Simulation summary

crystal & space group & system & method & remark & result & experiment \\
\hline
Pd4Si & Cmmm & - & DFT (r2SCAN) & - & mass density 9.95 g/cm³; decomposition energy (negative if stable) 20 meV atom⁻¹; atomisation energy per atom 4.69 eV per atom; DOS at the Fermi level 0.37 per eV per atom & Pd4Si (amorphous): density = 10.25 g/cm³ \\
trigonal Cd$_{5}$Te$_{4}$Se & P3m1, No. 156 & - & hybrid DFT (HSE06) & - & computed bandgap 1.17 eV & Cd5Te4Se (alloy, F-43m): band gap = 1.43 eV (photoluminescence) \\
hexagonal Al$_{3}$BC & P6$_{3}$/mmc, No. 194 & - & hybrid DFT (HSE06) & - & magnetic moment 0.00 μB per atom & - \\
rhombohedral manganese chromium sulfide Mn$_{3}$CrS$_{6}$ & R-3, No. 148 & (11-26) facet & RPBE & - & RPBE adsorption energy of H 0.10 eV & - \\
monoclinic potassium thallium selenide KTl$_{3}$Se$_{2}$ & C2/m, No. 12 & - & r²SCAN+rVV10 & - & mass density 7.03 g/cm³; decomposition energy (negative if stable) 22 meV atom⁻¹; atomisation energy per atom 2.86 eV per atom & - \\
spinel Lu$_{2}$CdSe$_{4}$ & - & - & hybrid DFT (HSE06) & - & computed E$_{g}$^dir 1.51 eV & - \\
triclinic SrCaYBiO$_{6}$ & P-1, No. 2 & element: O & DFT (r2SCAN) & - & surface oxygen vacancy formation energy 0.79 eV & - \\
monoclinic NiGa$_{15}$Si$_{8}$Te$_{8}$ & C2, No. 5 & - & r²SCAN+rVV10 & - & magnetic moment 0.00 μB per atom & - \\
UVC2 & Pnma & - & r²SCAN+rVV10 & - & magnetic moment 0.00 μB per atom & - \\
monoclinic gallium tin oxide Ga$_{2}$Sn$_{2}$O$_{7}$ & C2/c, No. 15 & - & DFT (r2SCAN) & - & ε$_{STH}$ − ε$_{VBM}$ 1.94 eV; hole self-trapping energy 0.753 eV & - \\
Dy4Te3S4 & C2/m & - & a search for surface states (r²SCAN+rVV10) & 4f levels left out & computed extension of empty surface states into the gap from the conduction band edge 0.00 eV; computed intrusion of filled surface bands into the bulk gap 0.03 eV; computed total extent of surface states into the band gap 0.03 eV & - \\
tetragonal intermetallic Pt$_{2}$CuAl & P4/mmm, No. 123 & B interstitial defect & DFT (r2SCAN) & - & binding energy of a single interstitial B atom -1.28 eV; V(host + one B atom) − V(host) 11.6 Å³; B-induced change in net cell magnetic moment (one atom added) 0.00 μB & - \\
Ge3SeS2 & P3m1 & - & rev-vdW-DF2 & - & mass density 4.67 g/cm³; decomposition energy (negative if stable) 27 meV atom⁻¹ & - \\
rhombohedral lanthanum tin arsenide La$_{2}$SnAs & R-3m, No. 166 & - & DFT (r2SCAN) & - & magnetic moment 0.00 μB per atom & - \\
La2Pt6Al & P-3m1 & (10-10) surface & the study of a molecule's splitting in DFT (r²SCAN, on a path from the gas that only a learned potential relaxed) & on (10−10) & DFT-r2SCAN reaction barrier for H$_{2}$S dissociation starting from the free molecule and clean surface 0.00 eV & - \\
monoclinic Cu$_{2}$CdSiTe$_{3}$Se & Cm, No. 8 & (010) facet & DFT (r2SCAN) & on (010), next to Cu & energy barrier for H$_{2}$ dissociation from the molecularly adsorbed state (r²SCAN) 0.61 eV; DFT-r2SCAN reaction barrier for H$_{2}$ dissociation starting from the free molecule and clean surface 0.54 eV; r2SCAN TS energy for H$_{2}$ dissociation relative to the gas-phase molecule and clean surface 0.54 eV & - \\
orthorhombic cadmium zinc sulfide Cd$_{4}$ZnS$_{5}$ & Cmc2$_{1}$, No. 36 & - & hybrid DFT (HSE06) & - & computed bandgap 2.37 eV & - \\
orthorhombic intermetallic Ba$_{3}$Ag$_{11}$ & Immm, No. 71 & - & DFT (r2SCAN) & - & bulk modulus B 52 GPa & - \\
monoclinic scandium nickel silicide Sc$_{2}$NiSi$_{3}$ & P2$_{1}$/m, No. 11 & - & DFT (r2SCAN) & - & bulk modulus B 125 GPa & - \\
orthorhombic BiVO$_{4}$ & - & - & G0W0 from r²SCAN (with r²SCAN's spin-orbit coupling added) & - & computed E$_{g}$^dir (G0W0+SOC) 3.87 eV; computed ΔE$_{g}$ (direct minus fundamental, SOC-corrected G0W0) 0.07 eV & - \\
Pd16O & I-43m & - & DFT (r2SCAN) & - & volume per atom 14.8 Å^3/atom & - \\
orthorhombic vanadium silicide VSi$_{2}$ & Fddd, No. 70 & - & DFT (r2SCAN) & - & mass density 4.74 g/cm³; decomposition energy (negative if stable) 26 meV atom⁻¹; atomisation energy per atom 5.09 eV per atom; DOS at the Fermi level 0.42 per eV per atom & VSi2 (CrSi2 type, P6222): density = 4.71 g/cm³ (X-ray density) \\
monoclinic Na$_{2}$ZrSiO$_{5}$ & P2$_{1}$/c, No. 14 & - & DFT (r2SCAN) & - & mass density 3.61 g/cm³; decomposition energy (negative if stable) -9 meV atom⁻¹; atomisation energy per atom 5.93 eV per atom & Na2ZrSiO5 (orthorhombic): density = 3.605 g/cm³ \\
orthorhombic CaFe$_{2}$SiC & Cmcm, No. 63 & - & DFT (r2SCAN) & - & mass density 4.71 g/cm³; decomposition energy (negative if stable) 140 meV atom⁻¹; atomisation energy per atom 4.89 eV per atom; DOS at the Fermi level 0.44 per eV per atom & - \\
cubic holmium aluminum nitride Ho$_{3}$AlN & Pm-3m, No. 221 & - & RPA on RPBE's orbitals, for r²SCAN's lowest face & - & surface energy in the random phase approximation 1.38 J m⁻² & - \\
Ti3Mn2Rh & P4/mmm & (213) surface & DFT (r2SCAN) & - & workfunction 3.80 eV & - \\
La2MgTiO6 & P21/c & - & r²SCAN+U & - & mass density 6.05 g/cm³; decomposition energy (negative if stable) -32 meV atom⁻¹ & - \\
monoclinic Y$_{2}$Ge$_{2}$O$_{7}$ & P2$_{1}$/m, No. 11 & - & r²SCAN+rVV10 & - & mass density 4.85 g/cm³; decomposition energy (negative if stable) 70 meV atom⁻¹; atomisation energy per atom 6.20 eV per atom & - \\
monoclinic strontium copper hafnium sulfide Sr$_{2}$Cu$_{2}$HfS$_{5}$ & C2/m, No. 12 & - & DFT (r2SCAN) & - & volume per atom 20.6 Å^3/atom & - \\
Mg2Ag3Ga & P2/m & - & BEEF-vdW & - & volume per atom 18.8 Å^3/atom & - \\
LaPd6Cu6 & Immm & (100) surface & DFT (r2SCAN) & - & surface energy γ 1.59 J m⁻² & - \\
monoclinic calcium uranium nitride Ca$_{5}$UN$_{5}$ & C2/m, No. 12 & - & r²SCAN+rVV10 & - & bulk modulus B 107 GPa & - \\